Ni4Al5 (space group P-1)
functional: DFT-PBEsol
density of states within about 0.2 eV of the Fermi level: 0.323 states/eV per atom

Al7N2P5 (space group I-4m2)
functional: SG4
electron effective mass: 0.24 electron masses

Zn2CrSe4 (space group P-42m)
functional: M06-SX
magnetic moment: 0.29 μB per atom

WIrNi4 (space group F-43m), -0.5% equibiaxial strain in (001)
functional: LAK
density of states within about 0.2 eV of the Fermi level: 1.020 states/eV per atom

Y2TeS (space group P63/mmc)
functional: HSE03
remark: without LO-TO splitting
highest zone-center phonon: 315 cm⁻¹

VO (space group R-3m), started as C2/m
functional: N12
volume: 8.5 Å³ per atom
expt.: VO (Fm-3m): volume = 8.57 Å³/atom (diffraction)

AuCoS2 (space group P2/c)
functional: DFT-r2SCAN
remark: without LO-TO splitting
highest zone-center phonon: 408 cm⁻¹

BiAs7Te12 (space group Pm)
functional: HSE06+D3(BJ)
remark: doubtful
calculated smallest direct gap: 0.744 eV

Hf6RhIn2 (space group P-62m)
functional: mTASK
density of states within about 0.2 eV of the Fermi level: 0.778 states/eV per atom

HfZr3O8 (space group I-42m), -0.75% biaxial strain in the (100) plane
functional: DFT-r2SCAN
onset of strong absorption (10 per μm): 5.042 eV
reflectance at 589 nm: 15.26 %
refractive index at 589 nm: 2.282
extinction coefficient at 589 nm: 0.000
refractive index at 193 nm: 2.946
extinction coefficient at 193 nm: 0.940

Ga3AlAs3Sb (space group R3m), -2.4% equibiaxial strain in (0001)
functional: DFT-r2SCAN
calculated band gap: 0.33 eV

C10H2Cl2O2S2 (space group P21/c), at 6 GPa
functional: HSE06+D3(BJ)
calculated smallest direct gap: 0.910 eV